Cu2MgSiO4 (C2/m) | HSE06 | computed VBM–CBM gap: 2.8 eV
NiAs-type titanium(II) sulfide, -2.4% biaxial strain in the (10-10) plane | PBEsol (remark: doubtful: the average over energy may be far from the value at the Fermi level itself, and can even change the other way) | D(E) averaged from about 0.2 eV below to about 0.2 eV above EF: 0.551 states/eV per atom
RbMgSbI6 (P312) | SCAN (remark: doubtful: it includes the strain energy of another functional's geometry) | E_form: -1.1 eV per atom
cadmium telluride (CdTe) (Cm) | PET-OMat-S (machine-learned potential) | atomic volume: 36 Å^3/atom; vs experimental value: CdTe (F-43m): volume 34.01 Å³/atom (diffraction)
B2 cobalt aluminide, +4.5% shear strain between [001] and [110] | PBEsol | D(E) averaged from about 0.2 eV below to about 0.2 eV above EF: 0.480 states/eV per atom | mean Fermi speed: 3.047 10⁵ m/s | strain energy: 11.01 meV per atom | shearing stress: 6.976 GPa
K2AgCuTe2 (P-6m2) | r2SCAN | hole effective mass (harmonic mean over directions): 0.192 mₑ
Cr2FeAl (Pmmm) | PBEsol (remark: doubtful) | atomic volume: 12 Å^3/atom
Ru3ZrSi2 (P-3m1) | r2SCAN | longitudinal wave velocity of the polycrystalline aggregate: 6.596 km/s | transverse acoustic velocity vT in polycrystalline form: 3.445 km/s | ΘD (elastic): 476.7 K
Ca2Zn3Si (R-3m) | PBEsol | atomic volume: 19 Å^3/atom
Y2PtAu (Amm2) | PET-OMAD-S (machine-learned potential) | Voigt–Reuss–Hill shear modulus: 28.36 GPa | aggregate Young's modulus Y (VRH): 77.43 GPa | ν_VRH: 0.365 | longitudinal wave velocity of the polycrystalline aggregate: 3.540 km/s | transverse acoustic velocity vT in polycrystalline form: 1.632 km/s | ΘD (elastic): 194.7 K
LaPtSi (I4_1md) | MS1 | atomic volume: 22 Å^3/atom
manganese copper nitride (Mn3CuN) (P-4m2) | r2SCAN | atomic volume: 12 Å^3/atom
CoCuW2P4 (P-3m1) | HSE06 | atomic volume: 14 Å^3/atom
Hf2Zr2GeSi (C2) | BLYP (remark: doubtful: it includes the strain energy of another functional's geometry) | alloy formation enthalpy from the I422 parent compounds Hf4GeSi and Zr4GeSi: 0.426 meV per atom
Ba3MoO6 (C2/m), +1.5% biaxial strain in the (001) plane | HSE06 | atomic volume: 17 Å^3/atom
SrLu2S2H4 (I4/mmm), +1% uniaxial strain along [100], other dimensions held | r2SCAN (remark: without LO-TO splitting) | highest Γ-point phonon frequency: 1126 cm-1
CaScRh2 (P4/mmm) | r2SCAN+SOC | computed VBM–CBM gap: 0.0 eV
SrPtGa3 (I4mm) | r2SCAN | atomic volume: 20 Å^3/atom
Hg4CdS5 (I-4m2) | PET-OMAD-S (machine-learned potential) | E_form: -0.3 eV per atom
Ru4NiRh3P4 (P-43m) | SevenNet-0 (machine-learned potential) | atomic volume: 14 Å^3/atom
1T-hafnium disulphide (P-3m1) | r2SCAN+D3(BJ) (remark: doubtful: two programs disagree under rev-vdW-DF2) | c-axis phonon thermal conductivity κph at T = 300 K: 2.977 W m-1 K-1
tetragonal SrCuO2, -1.6% biaxial strain in the (001) plane | r2SCAN | computed VBM–CBM gap: 0.0 eV; vs experimental value: unstrained SrCuO2 (phase not stated): optical gap 1.8 eV (charge-transfer gap)
Rb4Li4Te3Se (I4mm) | mBEEF | CBM effective mass: 0.30 mₑ
C15 NbCr2 (Fd-3m), -1.2% uniaxial strain along [110] | HSE06 | D(E) averaged from about 0.2 eV below to about 0.2 eV above EF: 0.574 states/eV per atom | strain energy: 1.076 meV per atom | uniaxial stress (tension positive): -2.019 GPa